Calculated properties

Q: What does PBEsol give for 9R-BaGeO<sub>3</sub>?
A: The formation energy per atom is -2.3 eV per atom.

Q: What does PBEsol give for Ru<sub>4</sub>Ni<sub>5</sub> (space group I4/mmm, no. 139)?
A: The formation energy per atom is 0.1 eV per atom.

Q: What does r2SCAN give for IrGa (space group P63/mmc)?
A: The formation energy per atom is -0.2 eV per atom.
In experiments on IrGa (Pm-3m), the formation enthalpy is -86.6 kJ/mol (give or take 0.019, by direct synthesis calorimetry).

Q: What does SOGGA give for Fe<sub>12</sub>GaGe<sub>3</sub> (space group Imm2, no. 44) (spins ferromagnetic) (remark: doubtful: it includes the strain energy of another functional's geometry)?
A: The formation energy per atom is -0.2 eV per atom.

Q: What does PBEsol give for InB<sub>6</sub>As<sub>7</sub> (space group R3, no. 146)?
A: The formation energy per atom is 0.1 eV per atom.

Task: estimate the SevenNet-0 (machine-learned potential) result for Cu<sub>2</sub>Nb<sub>2</sub>SeS<sub>5</sub> (space group Cm, no. 8).
Answer: formation energy per atom -0.6 eV per atom

Q: What does PBEsol give for Ir<sub>7</sub>GeSi<sub>6</sub> (space group P4/mmm, no. 123)?
A: The formation energy per atom is -0.4 eV per atom.

Task: estimate the LDA result for ordered GeS<sub>1.5</sub>Te<sub>0.5</sub> (space group P3m1, no. 156).
Answer: formation energy per atom -0.3 eV per atom

Task: estimate the HSE06 result for VAu<sub>3</sub> (space group P6<sub>3</sub>/mmc, no. 194) (remark: not the ground state).
Answer: formation energy per atom -0.1 eV per atom

Task: estimate the r2SCAN result for Sr<sub>2</sub>ZnGa (space group R3m, no. 160).
Answer: formation energy per atom -0.3 eV per atom

Task: estimate the LDA result for ordered MoSe<sub>0.25</sub>Te<sub>1.75</sub> (space group P3m1, no. 156).
Answer: formation energy per atom -0.4 eV per atom

Task: estimate the PET-OMAD-S (machine-learned potential) result for ordered Sn<sub>0.25</sub>Ge<sub>0.75</sub>S (space group Pmmm, no. 47).
Answer: formation energy per atom -0.3 eV per atom